With PBEsol+D3(BJ), we obtain for PbZnS2 [R-3m] a mean atomic volume of 20 Å^3/atom.
Calculations on FeCoPd2 [Fm-3m] with GGA-PBEsol yield a mean atomic volume of 13 Å^3/atom.
With GGA-PBEsol, we obtain for wurtzite cadmium(II) telluride [P63mc] a mean atomic volume of 34 Å^3/atom. In the lab, CdTe (F-43m) shows a volume of 34.01 Å³/atom (diffraction).
Calculations on ordered ZnSe0.5Te0.5 [R-3m] with GGA-PBE yield a mean atomic volume of 22 Å^3/atom.
With CHGNet 0.3.0 (machine-learned potential), we obtain for Ba2RuNbO6 [P4/mmm] (at p = 7.5 GPa) a mean atomic volume of 13 Å^3/atom.
With SevenNet-l3i5 (machine-learned potential), we obtain for Na2MnCl4 [Pbam] (uniaxial strain ∥ [001]: -3%) a mean atomic volume of 23 Å^3/atom. Experimentally, unstrained Na2MnCl4 (Pbam) has a volume of 22.66 Å³/atom (diffraction).
With PET-OMat-S+D3(BJ) (machine-learned potential), we obtain for ordered Ge0.5Sn0.5O [P4mm] (at p = 2 GPa) a mean atomic volume of 15 Å^3/atom.
Calculations on LaCo3Ga2 [P6/mmm] with GGA-PBE yield a mean atomic volume of 16 Å^3/atom.
With GGA-PBEsol, we obtain for C54 TiSi2 [Fddd] (at 6 GPa) a mean atomic volume of 13 Å^3/atom. Experiment gives TiSi2 (Fddd) at ambient pressure a volume of 14.14 Å³/atom (diffraction).
With PET-OMat-S (machine-learned potential), we obtain for Zr2Nb3C2N3 [R3m] a mean atomic volume of 12 Å^3/atom.
Calculations on P (elemental phosphorus) [Cmce] with PBE+D3(BJ) yield a mean atomic volume of 18 Å^3/atom. In experiments on it, the volume is 19.03 Å³/atom (293 K, diffraction).
Calculations on BaYMn2O5 [P4/mmm] (uniaxial strain ∥ [001]: -1.2%) with PET-OMat-S (machine-learned potential) (remark: not the ground state) yield a mean atomic volume of 14 Å^3/atom. In the lab, unstrained BaYMn2O5 (P4/nmm) shows a volume of 13.08 Å³/atom (diffraction).